compound & space group & case & theory & result & experiment \\
\hline
NiHfSe4 & P2 & no spin & r²SCAN+rVV10 & density 7.24 g/cm³; cohesive energy 4.62 eV/atom; states at Fermi level 0.34 per eV per atom & - \\
Ca3Ni4B4N3 & I4/mmm & - & r²SCAN+DMFT at 600 K with a fixed double counting & magnetic ions' share of the states at the poorer edge of the gap by DMFT, taken as 0 if there is no gap or a wide band sets it 0.00 % & - \\
NbP2Se7 & R-3c & - & r²SCAN+rVV10 & volume 27.1 Å³ per atom & - \\
HfVZn2 & P3m1 & - & r²SCAN & formation energy -0.17 eV per atom & - \\
NaZnP & P63/mmc & - & r²SCAN & shear modulus 32 GPa; Young's modulus 78 GPa & - \\
TaRh3Si & P63/mmc & - & r²SCAN & density 11.31 g/cm³; energy above competing phases 279 meV/atom; cohesive energy 6.28 eV/atom; states at Fermi level 0.23 per eV per atom & - \\
VCu2Au & P4/nmm & - & r²SCAN & formation energy 0.00 eV per atom & - \\
γ-InSe & R3m & gap: G0W0, wavelength: 589, thickness: 500 & r²SCAN+rVV10 with independent particles and G0W0's gap & spread of the onset of absorption between polarisations 1.20 eV; absorption coefficient at 589 nm 2.52 per μm; limiting solar efficiency of a film 500 nm thick 28.1 %; electronic permittivity by independent particles 7.21 & electronic permittivity = 7 (layered, along c, reflectivity) \\
WMoN4 & P-6m2 & - & r²SCAN & volume 9.5 Å³ per atom & - \\
Pd2AuGaO5 & P21/m & - & r²SCAN & net magnetic moment 0.00 μB per atom & - \\
WReC2 & P63/mmc & - & r²SCAN & formation energy 0.05 eV per atom & - \\
Mn2CrOsO6 & R3 & - & r²SCAN+U & net magnetic moment 1.00 μB per atom & - \\
Co4Ni4Pd & I4/mmm & - & r²SCAN & net magnetic moment 1.17 μB per atom & - \\
S & C2 & - & QSGW with the vertex & band gap by QSGW with the vertex 4.20 eV; least direct gap by QSGW with the vertex 4.24 eV & S (Fddd): band gap = 2.65 eV (298 K) \\
CrTi2N3 & Immm & (130) surface & GGA-PBEsol & work function 3.32 eV & - \\
Sr3WP4 & P21/c & - & r²SCAN+rVV10 & calculated band gap 0.76 eV & - \\